Task: estimate the r²SCAN result for ReIr3 in P63/mmc.
Answer: average volume per atom 14.2 Å^3/atom

Task: estimate the r²SCAN result for LiTm2PS2 in P-3m1.
Answer: average volume per atom 20.4 Å^3/atom

Q: What does r²SCAN give for TaW$_{4}$C$_{5}$ in #194?
A: The average volume per atom is 10.6 Å^3/atom.

Task: estimate the r²SCAN result for Na2ReO4 in Fd-3m.
Answer: average volume per atom 13.4 Å^3/atom

Task: estimate the r²SCAN result for TmIrGa in Pnma.
Answer: average volume per atom 18.3 Å^3/atom

Task: estimate the r2SCAN+rVV10 result for tetragonal SiS2 in I-42d.
Answer: average volume per atom 21.7 Å^3/atom
In the lab, it shows a volume of 21.34 Å³/atom (diffraction).

Task: estimate the r2SCAN+rVV10 result for RbY$_{3}$F$_{10}$ in #225.
Answer: average volume per atom 13.7 Å^3/atom
As measured, RbY3F10 (P63mc) has a volume of 13.91 Å³/atom (293 K, diffraction).

Q: What does r²SCAN give for ScTiO in #129?
A: The average volume per atom is 13.3 Å^3/atom.

Q: What does PBEsol give for Ti$_{7}$O$_{3}$ in #173?
A: The average volume per atom is 12.4 Å^3/atom.

Task: estimate the r²SCAN result for Ag$_{2}$HgSiO$_{4}$ in #82.
Answer: average volume per atom 14.5 Å^3/atom

Q: What does r²SCAN give for Li$_{15}$Mg$_{3}$N$_{7}$ in #156?
A: The average volume per atom is 9.1 Å^3/atom.

Task: estimate the r2SCAN+rVV10 result for Al$_{2}$WN$_{4}$ in #148.
Answer: average volume per atom 12.9 Å^3/atom